First-principles data

At the DD-RSH-CAM level, C5H5Br2N in No. 29 (at 6 GPa) shows a computed E_gap of 4.18 eV.
At the optB88-vdW level, laitakarite (Bi4Se3) in No. 166 shows a computed E_gap of 0.00 eV.
At the optB88-vdW level, BaFI in No. 129 (on the lattice of BaFBr) shows a computed E_gap of 4.26 eV.
According to HSE06, Ag6GeSO8 in No. 141 has a computed E_gap of 0.79 eV.
According to HSE06+D3(BJ), TaNb5C3Te6 in No. 8 has a computed E_gap of 0.00 eV.
According to MS2, PbZnTe2 in P3m1 has a computed E_gap of 0.70 eV.
According to GW (G0W0@HSE06), sodium niobium tungsten oxide (NaNbWO6) in No. 113 (+0.5% biaxial strain in the (001) plane) has a computed E_gap of 4.34 eV.
At the r2SCAN level, Mn2Hf3Si4 in C2/m (+1.5% biaxial strain in the (001) plane) shows a computed E_gap of 0.00 eV.
At the DD-PBE0 level, Ba2UP2O10 in No. 12 (+2.25% biaxial strain in the (100) plane) shows a computed E_gap of 6.28 eV.
According to r2SCAN+D4, barium lutetium silver sulfide (BaLuAgS3) in No. 63 has a computed E_gap of 1.96 eV.
At the LDA level, C2HgN2O2 in No. 64 (at 4.5 GPa) shows a computed E_gap of 3.39 eV. Experimentally, C2HgN2O2 (Cmce) at ambient pressure has an optical gap of 4.4 eV (optical measurement).
At the HSE06 level, niobium molybdenum chromium nitride (Nb2MoCrN4) in No. 187 shows a computed E_gap of 0.00 eV.
According to r2SCAN, SnSSe in No. 24 has a computed E_gap of 2.00 eV. When SnSSe (alloy, P-3m1) is measured, the band gap is 1.59 eV (nanostructure, diffuse reflectance).
According to HSE06, the Nb-W-Mo compound NbW4Mo in No. 12 has a computed E_gap of 0.00 eV.
At the LDA level, Bi3SbSeTe5 in R3m (at 2 GPa) shows a computed E_gap of 0.18 eV.
At the HSE12s level, the Ti-Fe-Pd compound Ti2FePd9 in No. 123 (+1.5% shear strain between [001] and [100]) shows a computed E_gap of 0.00 eV.